Calculated properties

When 3R-Nb2CS2 is calculated with r²SCAN+rVV10, the volume is 16.0 A^3/atom. Experimentally, it has a volume of 15.76 Å³/atom (diffraction).
We ran r2SCAN on Ba2CuHgO4 [P4/mmm] and found that its volume is 18.2 A^3/atom.
When MgCrVO4 [Imma] is calculated with r²SCAN+U, the volume is 10.5 A^3/atom.
When PtSnSe4 [C2/m] is calculated with r²SCAN+rVV10, the volume is 23.8 A^3/atom.
When CdBe4Te5 [I-4m2] is calculated with r²SCAN+rVV10, the volume is 24.6 A^3/atom.
When InW3O9 [P6mm] is calculated with r2SCAN, the volume is 13.9 A^3/atom.
When BaY2F8 [C2/m] is calculated with r2SCAN, the volume is 14.0 A^3/atom.
When LuYO3 [P6_3/mmc] is calculated with r2SCAN, the volume is 14.6 A^3/atom.
We ran r²SCAN+rVV10 on Mg4MnTe4Se [I-4] and found that its volume is 31.4 A^3/atom.
When Sc2TeSe2 [Immm] is calculated with r²SCAN+rVV10, the volume is 26.6 A^3/atom.
When GaV3O9 [C2/c] is calculated with r2SCAN, the volume is 15.0 A^3/atom.
We ran r2SCAN on Y2CuB4O10 [P21/c] and found that its volume is 9.1 A^3/atom.
We ran r2SCAN on BaTiO3 [C222_1] and found that its volume is 13.3 A^3/atom. Measurements on BaTiO3 (R3m) find a volume of 12.84 Å³/atom (diffraction).
We ran r2SCAN on La3Cr2N6 [I4/mmm] and found that its volume is 13.5 A^3/atom.
When Hg2CdTe2Se [Cmc2_1] is calculated with r²SCAN+rVV10, the volume is 32.6 A^3/atom.
We ran r2SCAN on YCoC2 [Amm2] and found that its volume is 11.9 A^3/atom.
When La3(BO3)S3 [P-1] is calculated with r2SCAN, the volume is 19.2 A^3/atom.
We ran r²SCAN+U on Ca2MnFeO5 [Pnma] and found that its volume is 12.3 A^3/atom.
We ran r²SCAN+U on Ca2Mn2O5 [Pbam] and found that its volume is 11.4 A^3/atom.
When OsOCl2 [Immm] is calculated with r²SCAN+rVV10, the volume is 18.2 A^3/atom.
When Mg2Ni3O8 [C2/m] is calculated with r²SCAN+U, the volume is 9.6 A^3/atom.
When hexagonal Y(OH)3 [P63/m] is calculated with r2SCAN, the volume is 8.6 A^3/atom. In experiments on it, the volume is 8.59 Å³/atom (diffraction).
When La3ONS2 [C2/m] is calculated with r2SCAN, the volume is 23.1 A^3/atom.
When LaMn3Cr4O12 [Im-3] is calculated with r²SCAN+U, the volume is 10.2 A^3/atom.
When α-Pb3V2O8 is calculated with r2SCAN, the volume is 15.3 A^3/atom. When Pb3V2O8 (R-3m) is measured, the volume is 16.27 Å³/atom (diffraction).
When BaCo2(PO4)2·H2O [C2] is calculated with r²SCAN+U, the volume is 11.8 A^3/atom.
When ordered Hg0.5Zn0.5O [R-3m] is calculated with r2SCAN, the volume is 13.4 A^3/atom.
When GaCrF6 [R-3] is calculated with r²SCAN+U, the volume is 11.6 A^3/atom.
When YMoN3 [P21/m] is calculated with r2SCAN, the volume is 15.3 A^3/atom.
When Ag2ZnSiO4 [I-4] is calculated with r2SCAN, the volume is 12.9 A^3/atom. When Ag2ZnSiO4 (Pc) is measured, the volume is 12.98 Å³/atom (diffraction).
When Chevrel-phase SnMo6Se8 is calculated with r2SCAN, the volume is 21.3 A^3/atom.
When rock-salt ZnO [Fm-3m] is calculated with r2SCAN, the volume is 9.7 A^3/atom. Experiment gives ZnO (P63mc) a volume of 11.80 Å³/atom (diffraction).